According to GGA-PBE, the (001) face of NiSSe (space group P2₁/c) (5.7 Å film) has a workfunction of 4.79 eV.

According to DFT-LDA, the (001) face of Te (space group Pm3̄m) (9.6 Å film) has a workfunction of 4.71 eV. As measured, Te (P3121) has a work function of 4.95 eV.

At the PBE+D3 level, selenium replacing phosphorus (site 5 of 6) in a sheet of ordered Ge₀.₅Si₀.₅P (8.33% Se) (remark: doubtful) shows a workfunction of 4.15 eV.

At the DFT-LDA level, the (100) face of O₄TiW (space group P4̄2₁m) (9.6 Å film) shows a workfunction of 5.22 eV.

According to WC, the (110) face of FeSb₂ (space group Pnnm) (8.6 Å film) (remark: doubtful) has a workfunction of 4.27 eV.

According to r2SCAN+SOC, the (111) face of Cl₆Tl₂W (space group Fm3̄m) (11.6 Å film) has a workfunction of 4.65 eV.

According to GGA-PBE, the (111) surface of NbIr3 (space group Pm-3m) (6.8 Å film) has a workfunction of 5.14 eV.

According to GGA-PBEsol, the (010) face of ordered Hf₀.₅Ti₀.₅Si (space group Pmc2₁) (5.1 Å film) has a workfunction of 4.18 eV.

At the GGA-PBE level, the (110) face of GeSiTi (space group F222) (4.3 Å film) shows a workfunction of 3.81 eV.

According to GGA-PBEsol, arsenic replacing sulfur (site 4 of 5) in a sheet of MoNb₂S₁₀W₂ (1 in 20) has a workfunction of 5.89 eV.

According to GGA-PBE, the (001) face of O₂V(R) (7.1 Å film) has a workfunction of 4.88 eV. When VO2 (P21/c) is measured, the work function is 4.81 eV.

According to GGA-PBE, a slab cut parallel to the (110) plane of AgMgTiTl (about 10 Å thick, with In for the outermost Tl) has a workfunction of 4.09 eV.

At the DFT-LDA level, the (001) face of B1 NZr (6.9 Å film) shows a workfunction of 2.70 eV. As measured, NZr (Fm-3m) has a work function of 3.9 eV.

According to r²SCAN, the (101̄1) face of Al₃Cu₂ (space group R3̄m) (7.3 Å film) has a workfunction of 4.26 eV.

According to GGA-PBEsol, the (010) face of GeIrNiSi (space group Pmc2₁) (17.8 Å film) has a workfunction of 4.87 eV.

At the r²SCAN level, the (112̄0) face of CNTaTi (space group R3m) (9.2 Å film) shows a workfunction of 3.53 eV.